First-principles data

the RPA on formation and cohesion (on r2SCAN's orbitals) gives tetragonal dimolybdenum nitride a formation energy by the RPA of -0.27 eV per atom and a cohesive energy by the RPA of 6.08 eV per atom. Experimentally, it has a formation enthalpy of -81.9 kJ/mol (at 298 K, by combustion calorimetry).
r2SCAN predicts that CdGa4Sb4Se [R3m, no. 160] has a formation energy of -0.33 eV per atom.
r2SCAN gives the LuCoGa (1 0 1) surface [Pnma, no. 62] an adsorption energy of whole NH3 in r2SCAN of -1.12 eV.
r2SCAN predicts that InSn2I5 [I4/mcm, no. 140] has a formation energy of -0.51 eV per atom.